Calculated properties

β-NaS, biaxial ε_∥ = +1.5%, (11-20) plane by DFT-PBEsol → min. optical phonon freq. at Γ (imag. as negative) 59.70 1/cm
AlSb (Pa-3) by AM05 (remark: without LO-TO splitting) → highest optical phonon frequency at Γ 300 1/cm; vs experimental value: AlSb (F-43m): highest zone-centre phonon 319 cm⁻¹ (infrared reststrahlen reflectivity)
TiTa (Cmmm), -2.4% uniaxial strain along [100] by PET-OMAD-S (machine-learned potential) → atomic volume 17.0 Å3/atom
CdLiPd2 (Fm-3m) by DFT-PBEsol → ρ 9.110 g/cm³, mean distance to the closest neighbouring atom 2.699 Å, a 6.234 Å, average of the 8 shortest interatomic distances from the Cd site 2.699 Å
ordered Sn0.25Ge0.25Si0.5O2 (Cmmm) by PET-MAD-S 1.6+D3(BJ) (machine-learned potential) → energy difference ΔE with respect to the Immm ordered configuration -4.652 meV/atom
ordered HfSn0.5Ge0.5O4 (Cmmm), biaxial ε_∥ = -0.75%, (010) plane by PBE0@PBE → computed min. direct gap 4.715 eV
Co6TaW (P-6m2), +2.4% axial strain in the [11-20] direction by DFT-PBEsol → atomic volume 11.5 Å3/atom
LaOBiTe2 (P4/nmm) by PBE+D3(BJ) (remark: without LO-TO splitting) → highest optical phonon frequency at Γ 407 1/cm
rock-salt PbTe (Fm-3m), -1.2% axial strain in the [001] direction by GFN1-xTB (tight binding) → energy difference ΔE with respect to the unstrained lattice 4.551 meV/atom, uniaxial stress (tension positive) -4.087 GPa
O8PbSiZr2 (I-4m2) by DFT-r2SCAN (remark: doubtful: it includes the strain energy of another functional's geometry) → heat of formation -2.74 eV per atom
MnTe (P63/mmc) by DFT-PBEsol (remark: doubtful) → electronic density of states near the Fermi level (within about 0.2 eV) 0.453 states/eV per atom, ν (Hill average) 0.208
KNbO3 (Pm-3m), biaxial ε_∥ = -1%, (001) plane by HSE06@PBE → computed min. direct gap 4.081 eV
AlO4ScZn (R3m), biaxial ε_∥ = +0.75%, (0001) plane by DFT (LDA) (remark: doubtful) → hole effective mass m_h* harmonically averaged over directions 1.671 m_0
PtRu (R-3m), biaxial ε_∥ = +1%, (0001) plane by DFT-PBEsol → electronic density of states near the Fermi level (within about 0.2 eV) 1.373 states/eV per atom, avg. Fermi velocity v_F 4.498 10⁵ m/s, energy difference ΔE with respect to the unstrained lattice 5.172 meV/atom, average in-plane stress (σ_xx + σ_yy)/2 (tensile > 0) 6.144 GPa
MnFeGe4 (I422), +2% biaxial strain in the (100) plane, other dimensions held by DFT-PBEsol → electronic density of states near the Fermi level (within about 0.2 eV) 0.573 states/eV per atom, spin polarisation near the Fermi level -26.99 %, maximum local spin moment 1.485 Bohr magnetons, energy difference ΔE with respect to the unstrained lattice 11.94 meV/atom, average in-plane stress (σ_xx + σ_yy)/2 (tensile > 0) 6.623 GPa
cotunnite-type SrCl2 (Pnma) by HSE06@PBE → computed E_g 6.79 eV; vs experimental value: SrCl2 (Fm-3m): band gap 7.5 eV (Cl K and L2)